orthorhombic ScTaO4 (scandium tantalate) in Cmmm, no. 65 by HSE03 → calculated smallest direct gap 3.917 eV
monoclinic GaB2N2P in Cm, no. 8, P = 15 GPa by HSE06@PBE → calculated smallest direct gap 1.851 eV
tetragonal PbSnS2 in P4/mmm, no. 123, in the unit cell of PbSnSe2 by GGA-PBE (remark: doubtful: the gap is so narrow that the bands may be crossed or inverted) → calculated smallest direct gap 0.039 eV
rhombohedral K2TaNbO6 in R3m, no. 160 by PBE0@PBE → calculated smallest direct gap 4.659 eV
trigonal ScGa2AlN4 in P3m1, no. 156 by GGA-PBE → calculated smallest direct gap 2.354 eV
monoclinic AgInCl4 in C2/m, no. 12, under biaxial strain of -0.75% in the (100) plane by PBE+D3(BJ) → calculated smallest direct gap 1.888 eV
tetragonal Pb2ZrTiO6 (PZT 50/50) in P4/mmm, no. 123, P = 12 GPa by mBJ → calculated smallest direct gap 2.388 eV
B2NP in R3m, +1% biaxial strain in the (0001) plane by PW91 → calculated smallest direct gap 1.338 eV
alpha-silicon nitride by revPBE+D3(BJ) → calculated smallest direct gap 4.868 eV; vs experimental value: optical gap 5.6 eV (powder, diffuse reflectance edge)
Ga2S3 in Imm2, at 2 GPa by PW91 → calculated smallest direct gap 1.770 eV; vs experimental value: Ga2S3 (Cc) at ambient pressure: band gap 3.2 eV
Mo4Te3S5 in Cm, -1% biaxial strain in the (100) plane by HSE06@PBE → calculated smallest direct gap 1.360 eV
In2AlN3 in P63mc by PBE0@PBE → calculated smallest direct gap 2.105 eV